{"compound": "KO3Cl phase II", "space_group": "No. 160", "method": "PBE+D3(BJ)", "formation enthalpy [eV/atom]": -0.81, "experiment": "KO3Cl (monoclinic, P21/m): formation enthalpy = -93.5 kcal/mol, or -0.8109 eV/atom (298 K)"}
{"compound": "Cu", "space_group": "Fm-3m", "system": "+1% uniaxial strain along [111]", "method": "PET-OMat-S (machine-learned potential)", "strain energy [meV atom⁻¹]": 0.711, "uniaxial stress σ (positive in tension) [GPa]": 1.915}
{"compound": "Au3RhMg4", "space_group": "No. 229", "method": "GGA-PBEsol", "calculated bandgap [eV]": 0.00}
{"compound": "Ca2N", "space_group": "No. 166", "system": "-0.75% biaxial strain in the (0001) plane", "method": "GGA-PBEsol", "V/N [Å³/atom]": 22.9, "experiment": "unstrained Ca2N (R-3m): volume = 24.02 Å³/atom (298 K, diffraction)"}
{"compound": "GaAlSb2", "space_group": "I-42d", "method": "PET-OMAD-S (machine-learned potential)", "remark": "without LO-TO splitting", "highest phonon wavenumber at q = 0 (without LO–TO splitting) [1/cm]": 315}
{"compound": "TiCoAg2", "space_group": "P4mm", "method": "GGA-PBE", "remark": "doubtful: it includes the strain energy of another functional's geometry", "formation enthalpy [eV/atom]": -0.01}
{"compound": "TiWHfC3", "space_group": "No. 156", "method": "PET-OMAD-S (machine-learned potential)", "lowest optical phonon frequency at Γ (imaginary shown as negative) [1/cm]": 101.0}
{"compound": "WSnO4", "space_group": "No. 109", "method": "GGA-PBEsol", "remark": "doubtful", "DOS within ~0.4 eV of EF [states/eV per atom]": 0.433}
{"compound": "LaRbO2", "space_group": "No. 166", "system": "at 2.5 GPa", "method": "GGA-PBEsol", "relative volume change [%]": -3.260}
{"compound": "orthorhombic CaCl2", "space_group": "Pnnm", "method": "GGA-PBE", "harmonic mean of the directional hole effective masses [m₀]": 2.868}
{"compound": "Cu2RuNi", "space_group": "No. 139", "system": "on the lattice of NiAgCu2", "method": "GGA-PBE", "DOS within ~0.2 eV of EF [states/eV per atom]": 1.140, "mean Fermi speed [10⁵ m/s]": 2.059, "spin polarization near EF [%]": -48.38, "maximum local spin moment [Bohr magnetons]": 1.341}
{"compound": "ZnO", "system": "+1.5% biaxial strain in the (0001) plane", "method": "PBE0@PBE", "calculated direct gap Eg,dir [eV]": 3.326, "experiment": "unstrained ZnO (wurtzite, P63mc): band gap = 3.2 eV"}
{"compound": "rock-salt SrS", "system": "+1.2% uniaxial strain along [111]", "method": "r²SCAN", "harmonic mean of the directional hole effective masses [m₀]": 0.547}
{"compound": "InScN2", "space_group": "R3m", "method": "PET-OMat-S (machine-learned potential)", "remark": "without LO-TO splitting", "highest phonon wavenumber at q = 0 (without LO–TO splitting) [1/cm]": 565}
{"compound": "Al3InP4", "space_group": "No. 121", "method": "SCAN", "remark": "doubtful: it includes the strain energy of another functional's geometry", "formation enthalpy [eV/atom]": -0.66}
{"compound": "beta-cristobalite SiO2", "space_group": "No. 122", "system": "+1% uniaxial strain along [001]", "method": "non-SCC DFTB (tight binding)", "strain energy [meV atom⁻¹]": 0.375, "uniaxial stress σ (positive in tension) [GPa]": 0.870}